Simulation summary

With DFT (PBE), we obtain for Ba2SrZr3O9 (P4/mmm, #123) (cell parameters taken from Ba2SrTi3O9) a calculated band gap of 3.5 eV.
Calculations on ScFeTe3 (Pm-3m, #221) with DFT (PBE) (remark: doubtful) yield a net magnetic moment of 0.5 μB/atom.
Calculations on MnAs (Pnma, #62) with DFT (r2SCAN) (remark: doubtful: this method may have relaxed the cell to another structure than the given one) yield a formation energy of -0.5 eV/atom. As measured, MnAs (P63/mmc) has a formation enthalpy of -0.306 eV/atom (single crystal, 298.15 K).
Calculations on Mo3ReS6Se2 (Cm, #8) (+4.5% shear, axes [100] and [010]) with r2SCAN+D3(BJ) yield a calculated band gap of 0.0 eV.
Calculations on YFe2Sb2 (I4/mmm) with DFT (PBE) yield a density of 7.062 g/cm³, a mean distance to the nearest neighbour of 2.754 Å, a lattice constant a of 3.901 Å, a lattice constant c of 13.72 Å and a mean distance from the Y site to its 8 nearest neighbours of 3.217 Å.
With DFT (PBEsol), we obtain for Na3BiO4 (Cmmm) (-2.4% biaxial strain in the (001) plane) a lowest optical phonon at the zone centre (negative if imaginary) of 82.91 cm⁻¹.
Calculations on Fe6Co (C2/m, #12) (uniaxially strained by -0.5% along [001]) with DFT (PBE) yield a lattice constant a of 16.36 Å, a lattice constant b of 4.025 Å, a lattice constant c of 2.449 Å, a density of 8.154 g/cm³, a mean distance to the nearest neighbour of 2.449 Å and a shortest distance from Co to its first shell of neighbours of 2.449 Å.
Calculations on Pb2CGe (P3m1) with PET-OMat-S (machine-learned potential) yield a shear modulus (Hill average) of 13.89 GPa, a Young's modulus (Hill average) of 37.79 GPa, an elastic constant C11 of 57.96 GPa, an elastic constant C12 of 34.88 GPa, an elastic constant C13 of 38.61 GPa and an elastic constant C33 of 68.71 GPa.
Calculations on MgTi11Si8 (P4/m, #83) with PET-MAD-S 1.6 (machine-learned potential) yield a shear modulus (Hill average) of 98.59 GPa, a Young's modulus (Hill average) of 234.1 GPa, an elastic constant C11 of 270.0 GPa, an elastic constant C12 of 51.54 GPa, an elastic constant C13 of 75.03 GPa and an elastic constant C33 of 187.4 GPa.
Calculations on anatase TiO2 (I41/amd, #141) (under biaxial strain of -3% in the (110) plane) with RPBE yield a volume of 12 Å³/atom. Experiment gives unstrained TiO2 (I41/amd) a volume of 11.36 Å³/atom (diffraction).
With SCAN, we obtain for SrNbAsO6 (P312, #149) a calculated smallest direct gap of 2.760 eV.
With PBE+D3(BJ), we obtain for NbPCl (P-6m2, #187) a density of states within about 0.2 eV of the Fermi level of 0.487 states/eV per atom.
Calculations on Cd4S3Se (R3m) (+2% biaxial strain in the (0001) plane) with DFT (PBE) yield a hole mass (harmonic mean over directions) of 0.312 m_e, an energy relative to the unstrained cell of 5.280 meV/atom and a mean in-plane stress, positive in tension of 1.722 GPa.
Calculations on HfSnO4 (P-421m, #113) with DFT (PBE) yield a volume of 13 Å³/atom.
Calculations on Cu2InAlO4 (P-3m1) (+2% biaxial strain in the (10-10) plane) with HSEsol (remark: doubtful: the step to a band edge, which was taken from another method's bands, may not hold here) yield a calculated band gap of 1.9 eV.
Calculations on ZrGeO4 (Cmmm, #65) with DFT (PBE) yield a mean electron effective mass of 0.38 m_e.
Calculations on Li2CdCrF7 (Ima2, #46) with DFT (r2SCAN) yield a net magnetic moment of 0.3 μB/atom.
Calculations on Sc4InN5 (C2/m, #12) (uniaxially strained by -1% along [010]) with DFT (PBEsol) yield a mean electron effective mass of 0.39 m_e.
With SevenNet-l3i5 (machine-learned potential), we obtain for HfTaNi2 (P4/mmm, #123) a volume of 15 Å³/atom.
With DFT (PBEsol), we obtain for FeTaO4 (F222, #22) (uniaxially strained by -0.8% along [100]) a largest spin moment on one atom of 3.685 μB, an energy relative to the unstrained cell of 0.699 meV/atom and a uniaxial stress, positive in tension of -2.157 GPa. In the lab, unstrained FeTaO4 (P42/mnm) shows an ordered moment of 2.96 μB (for Fe, 77 K).
With CHGNet 0.3.0+D3(BJ) (machine-learned potential), we obtain for TaNb3N4 (Pmm2, #25) (uniaxially strained by -3% along [010]) a volume of 11 Å³/atom.
With r2SCAN+D3(BJ)-ATM, we obtain for wurtzite ZnO (P63mc) (+2% uniaxial strain along [1-100], other dimensions held) a hole mass (harmonic mean over directions) of 0.558 m_e, an energy relative to the unstrained cell of 3.010 meV/atom and a uniaxial stress, positive in tension of 4.135 GPa. Measurements on unstrained ZnO (P63mc) find a hole mass of 0.59 m_e (overall value).
Calculations on a sheet of Bi5SbTe9 (-1% biaxial strain in its plane) with r2SCAN+rVV10 yield a mean electron effective mass of 0.11 m_e.
With DFT (PBE), we obtain for ReAl6 (Cmcm, #63) (uniaxially strained by +0.8% along [100]) a volume of 16 Å³/atom.
Calculations on HgCdS2 (P3m1, #156) (cell parameters taken from HgZnS2) with DFT (PBE) yield a mean distance to the nearest neighbour of 2.469 Å and a mean distance from the Cd site to its 4 nearest neighbours of 2.464 Å.
With PET-MAD-S 1.6 (machine-learned potential), we obtain for CdCu4S5 (R3m, #160) a volume of 19 Å³/atom.
Calculations on Ba4InNbO8 (C2/m, #12) (under biaxial strain of +3% in the (100) plane) with DFT (r2SCAN) (remark: doubtful) yield a mean electron effective mass of 1.98 m_e.
Calculations on Mo3ReS8 (Imm2) (+1.5% uniaxial strain along [100]) with PBE+D3(BJ) yield an energy relative to the unstrained cell of 1.879 meV/atom and a uniaxial stress, positive in tension of 2.327 GPa.
Calculations on Ti3Co3GeSi2 (P-62m, #189) (uniaxially strained by +2% along [1-100]) with MACE-MPA-0 (machine-learned potential) yield a volume of 13 Å³/atom.
With DFT (PBEsol), we obtain for Pb5STe4 (R3m, #160) a formation energy of -0.2 eV/atom.
Calculations on ZrMoSe3Te (P3m1, #156) (under biaxial strain of -0.8% in the (0001) plane) with r2SCAN+rVV10 yield a volume of 24 Å³/atom.
With DFT (PBE), we obtain for Ag5CuSn2 (Immm) a volume of 20 Å³/atom.